Computed values

Sn2Ru3Mn3 (space group P4mm) by PBE (remark: doubtful) → average volume per atom 15.6 Å³ per atom
TaAs (space group I41md) by PBE → average volume per atom 17.6 Å³ per atom
BiFeO2S (space group P4mm), +3% uniaxial strain along [110] by PBE → average volume per atom 16.8 Å³ per atom
Ba2SrSeO6 (space group Fm-3m) by PBEsol → average volume per atom 14.5 Å³ per atom
Ni2PdPtSi4 (space group Pm), -3.6% (010) biaxial strain by PET-OMat-S (machine-learned potential) → average volume per atom 13.4 Å³ per atom
Ge5Si (space group Imm2), -0.75% (001) biaxial strain by Tersoff (force field) → average volume per atom 21.9 Å³ per atom
Li3SbNi2O6 (space group C2/c) by PET-OMat-S (machine-learned potential) → average volume per atom 9.9 Å³ per atom [measured: Li3SbNi2O6 (C2/m): volume 9.40 Å³/atom (298 K, diffraction)]
TiAlCN (space group R3m) by PET-MAD-S 1.6 (machine-learned potential) → average volume per atom 9.3 Å³ per atom
cubic perovskite RbGeI3, at a pressure of 1.5 GPa by LDA → average volume per atom 36.1 Å³ per atom [measured: RbGeI3 (Pm-3m) at ambient pressure: volume 43.07 Å³/atom (diffraction)]
BN (space group P-6m2) by r²SCAN+rVV10 → average volume per atom 8.7 Å³ per atom [measured: BN (F-43m): volume 5.91 Å³/atom (diffraction)]
Rh2CuSe4 (space group Fd-3m), -0.5% (110) biaxial strain by CHGNet 0.3.0 (machine-learned potential) → average volume per atom 20.0 Å³ per atom
Cs3KBrICl2 (space group P4/mmm) by PBEsol → average volume per atom 44.7 Å³ per atom
cubic perovskite CsGeBr3, at a pressure of 0.5 GPa by PBE → average volume per atom 34.6 Å³ per atom
Ni2PtCoSi4 (space group P21/m), -0.8% (001) biaxial strain by PBE → average volume per atom 12.8 Å³ per atom
Pb2CoZnS4 (space group P4/mmm) by PET-OMat-S (machine-learned potential) → average volume per atom 25.6 Å³ per atom
Ga3AlO6 (space group R32), R32 order with 50% unlike pairs by GFN1-xTB (tight binding) → average volume per atom 10.3 Å³ per atom
brizziite (NaSbO3) by MACE-MPA-0 (machine-learned potential) → average volume per atom 13.4 Å³ per atom [measured: volume 12.92 Å³/atom (diffraction)]
NaC12 (space group P6/mmm) by LDA → average volume per atom 9.2 Å³ per atom
rutile FeF2, +0.5% [001] uniaxial strain by SevenNet-0 (machine-learned potential) → average volume per atom 12.8 Å³ per atom [measured: unstrained FeF2 (P42/mnm): volume 12.17 Å³/atom (diffraction)]
Ga3InN2As2 (space group Pm) by MS2 → average volume per atom 17.9 Å³ per atom
ordered W0.5Mo0.5Se2 (space group P-6m2) by PBE+D3(BJ) → average volume per atom 19.8 Å³ per atom
AlWN (space group P4/nmm) by PBE → average volume per atom 12.5 Å³ per atom
TaCuO3 (space group R-3c), at a pressure of 6 GPa by PBEsol → average volume per atom 10.7 Å³ per atom
NbTi (space group Cmmm), +1% (010) biaxial strain by PBEsol → average volume per atom 17.2 Å³ per atom
SnSiO4 (space group Cmmm) by RPBE+U → average volume per atom 10.4 Å³ per atom
matlockite-type BaFCl (space group P4/nmm) by PBE → average volume per atom 23.5 Å³ per atom [measured: volume 23.56 Å³/atom (diffraction)]
TiSiC2 (space group P3m1), -2% uniaxial strain along [0001] by MACE-MPA-0 (machine-learned potential) → average volume per atom 11.8 Å³ per atom
Cd2Ru2LaB (space group P4/mmm), +3% (001) biaxial strain by PET-MAD-S 1.6 (machine-learned potential) → average volume per atom 18.8 Å³ per atom
CdAs2 (space group I4122), +1% (001) biaxial strain by PBEsol+D3(BJ) → average volume per atom 23.6 Å³ per atom
Co4VTa (space group F-43m) by PBEsol → average volume per atom 11.6 Å³ per atom
Li2SiO3 (space group Cmc21), -2.4% biaxial strain in the (100) plane by r2SCAN → average volume per atom 9.4 Å³ per atom [measured: unstrained Li2SiO3 (Cmc21): volume 9.83 Å³/atom (298 K, diffraction)]
CoPtSSe (space group P-6m2) by MACE-MPA-0 (machine-learned potential) (remark: not the ground state) → average volume per atom 15.9 Å³ per atom